## Mo4Al (space group I4/m)
PET-OMat-S (machine-learned potential) results
remark: without LO-TO splitting
ω_max(Γ): 312 cm^-1

## scheelite-type CaMoO4 (space group I41/a), -2% biaxial strain in the (001) plane
optB86b-vdW+U results
strain energy Es: 6.616 meV atom⁻¹
mean in-plane normal stress in the tension-positive convention: -3.965 GPa

## hafnium cobalt zinc germanide (Hf₂CoZnGe₂) (space group P3m1)
r²SCAN results
ΔEf: -0.4 eV per atom

## BiBaO₂Cl (space group I4mm)
GW (G₀W₀@r²SCAN) results
calculated direct band gap: 3.490 eV
observed: BiBaO2Cl (Cmcm): band gap 3.71 eV (powder, UV-vis diffuse reflectance)

## ordered Cd₀.₄Zn₀.₆Se₀.₆Te₀.₂S₀.₂ (space group Cm)
PET-OMat-S (machine-learned potential) results
remark: without LO-TO splitting
ω_max(Γ): 274 cm^-1

## MgAg2SnTe4 (space group I-42m)
SevenNet-l3i5 (machine-learned potential) results
average volume per atom: 34 Å³/atom

## beta-PtI₂ (space group P2₁/c)
PBEsol results
ΔEf: -0.4 eV per atom
observed: PtI2 (phase not stated): formation enthalpy -16.7 kJ/mol (298 K)

## Cu3AsSe4 (space group P-43m), at 0.5 GPa
PBEsol results
average volume per atom: 21 Å³/atom